{"formula": "MoGaO₂", "sg": "No. 166", "xc": "HSE06", "density of states within about 0.2 eV of the Fermi level [states/eV per atom]": 0.190, "mean Fermi velocity [10⁵ m/s]": 9.103}
{"formula": "SnZn4Se5", "sg": "I-4m2", "xc": "MS2", "electron effective mass [m_e]": 0.47}
{"formula": "AgBC4PN3", "sg": "R3m", "case": "+2.4% uniaxial strain along [11-20]", "xc": "HSE06+BSE", "binding energy of the lowest direct exciton [eV]": 2.865, "energy of the lowest bright exciton [eV]": 3.616}
{"formula": "In₅GaAs₄Sb₂", "sg": "No. 25", "xc": "PET-MAD-S 1.6 (machine-learned potential)", "remark": "without LO-TO splitting", "highest zone-center phonon [cm-1]": 239}
{"formula": "YNiCuZn", "sg": "No. 160", "case": "-1% uniaxial strain along [11-20]", "xc": "r2SCAN", "lattice constant a [Å]": 4.163, "lattice constant c [Å]": 13.56, "density [g/cm³]": 6.819, "mean distance to the nearest neighbour [Å]": 2.514, "shortest distance from Ni to its first shell of neighbours [Å]": 2.419, "longest distance from Ni to its first shell of neighbours [Å]": 2.995}
{"formula": "Sr2SnO4", "sg": "I4/mmm", "case": "at 15 GPa", "xc": "HSE06+BSE", "refractive index at 589 nm with excitons": 2.008}
{"formula": "β-Si₃N₄", "experimental value": "Si3N4 (amorphous): electron mass = 0.5 m_e (film, approximate value)", "xc": "PBEsol", "electron effective mass [m_e]": 0.49}
{"formula": "W6NiGa", "sg": "Pm-3", "case": "+1.2% biaxial strain in the (110) plane", "xc": "HSE06", "density of states within about 0.2 eV of the Fermi level [states/eV per atom]": 0.314}
{"formula": "Sn", "sg": "No. 96", "experimental value": "Sn (I41/amd): volume = 27.06 Å³/atom (298 K, diffraction)", "xc": "vdW-DF-cx", "volume [Å³/atom]": 30.8}
{"formula": "Ti₃Co₂RuSi₃", "sg": "No. 8", "xc": "PBEsol", "formation energy [eV/atom]": -0.41}
{"formula": "Nb₄Cu₃Rh", "sg": "No. 47", "xc": "HSE06", "density of states within about 0.2 eV of the Fermi level [states/eV per atom]": 0.619}
{"formula": "ordered Cd₀.₅Zn₀.₅Se", "sg": "No. 156", "case": "-1.2% biaxial strain in the (0001) plane", "experimental value": "unstrained Cd0.5Zn0.5Se (alloy, F-43m): band gap = 2.1 eV (experimental value quoted from Adachi's 2009 compilation)", "xc": "HSE06", "theoretical band gap [eV]": 1.45}
{"formula": "Sr₆LiMgIn₄", "sg": "No. 12", "xc": "LDA", "density of states within about 0.4 eV of the Fermi level [states/eV per atom]": 0.717}
{"formula": "Sc₂O₂Se", "sg": "No. 164", "xc": "SevenNet-l3i5 (machine-learned potential)", "shear modulus (Hill average) [GPa]": 48.97, "Young's modulus (Hill average) [GPa]": 127.3, "elastic constant C11 [GPa]": 166.8, "elastic constant C12 [GPa]": 77.29, "elastic constant C13 [GPa]": 70.63, "elastic constant C33 [GPa]": 182.3}
{"formula": "RuAg₃Co₂", "sg": "No. 156", "xc": "r2SCAN", "reflectance at 589 nm [%]": 71.57, "refractive index at 589 nm": 2.040, "extinction coefficient at 589 nm": 4.412, "refractive index at 193 nm": 1.074, "extinction coefficient at 193 nm": 1.756}
{"formula": "3R-ScCuO₂", "experimental value": "optical gap = 3.88 eV (3-layer polytype, powder, UV-vis absorption spectra)", "xc": "vdW-DF-cx", "theoretical band gap [eV]": 2.34}
{"formula": "AgZn5", "sg": "F-43m", "xc": "r2SCAN", "density [g/cm³]": 8.151, "mean distance to the nearest neighbour [Å]": 2.646, "lattice constant a [Å]": 7.076, "shortest distance from Ag to another atom [Å]": 2.934}
{"formula": "Ag₃AuHg₂O₈", "sg": "No. 2", "case": "+2% uniaxial strain along [100]", "xc": "HSE06", "theoretical smallest direct gap [eV]": 2.024, "energy relative to the unstrained cell [meV/atom]": 1.334, "uniaxial stress, positive in tension [GPa]": 1.809}
{"formula": "Ca₂PbI₆", "sg": "No. 162", "xc": "LDA", "theoretical smallest direct gap [eV]": 3.136}
{"formula": "Hf₂MnAu₉", "sg": "No. 123", "xc": "PBEsol", "remark": "without LO-TO splitting", "highest zone-center phonon [cm-1]": 154}
{"formula": "Ag₃Pd₂Sn", "sg": "No. 5", "case": "at 5 GPa", "xc": "r2SCAN", "volume [Å³/atom]": 16.4}
{"formula": "Ta₃NbO₅", "sg": "No. 8", "xc": "vdW-DF-cx", "remark": "doubtful: it includes the strain energy of another functional's geometry", "formation energy [eV/atom]": -2.16}
{"formula": "C₁₆H₁₁ClO", "sg": "No. 1", "experimental value": "volume = 10.22 Å³/atom (100 K, diffraction)", "xc": "r²SCAN+rVV10+SOC", "volume [Å³/atom]": 9.8}
{"formula": "ordered Mg₀.₅Hg₀.₂₅Cd₀.₂₅Se", "sg": "No. 143", "xc": "r2SCAN", "hole mass (harmonic mean over directions) [m_e]": 0.350, "energy relative to the P3m1 order [meV/atom]": 0.448}
{"formula": "PdPtB", "sg": "No. 8", "xc": "HSE06", "theoretical band gap [eV]": 0.00}
{"formula": "AuAg", "sg": "No. 141", "case": "started as I41/amd", "xc": "SCAN", "density of states within about 0.2 eV of the Fermi level [states/eV per atom]": 0.251, "mean Fermi velocity [10⁵ m/s]": 12.40}
{"formula": "Mg₅PdIn₂", "sg": "No. 139", "case": "+0.5% biaxial strain in the (001) plane", "xc": "r2SCAN", "lattice constant a [Å]": 6.238, "lattice constant c [Å]": 8.314, "density [g/cm³]": 4.698, "mean distance to the nearest neighbour [Å]": 3.030, "shortest distance from Mg to its first shell of neighbours [Å]": 3.030, "longest distance from Mg to its first shell of neighbours [Å]": 3.119}
{"formula": "ordered Cs₀.₅K₀.₅CaBi", "sg": "No. 99", "xc": "r2SCAN", "electron effective mass [m_e]": 0.19}
{"formula": "Zr₂CuAsP", "sg": "No. 156", "xc": "r²SCAN+SOC", "density of states within about 0.2 eV of the Fermi level [states/eV per atom]": 0.451}
{"formula": "MgZrO3", "sg": "Amm2", "xc": "TASK", "theoretical band gap [eV]": 4.63}
{"formula": "In₂SnTe", "sg": "No. 31", "xc": "PET-OMAD-S (machine-learned potential)", "formation energy [eV/atom]": -0.08}
{"formula": "ZrPt₃Ge₄", "sg": "No. 6", "xc": "r2SCAN", "density of states within about 0.2 eV of the Fermi level [states/eV per atom]": 0.503}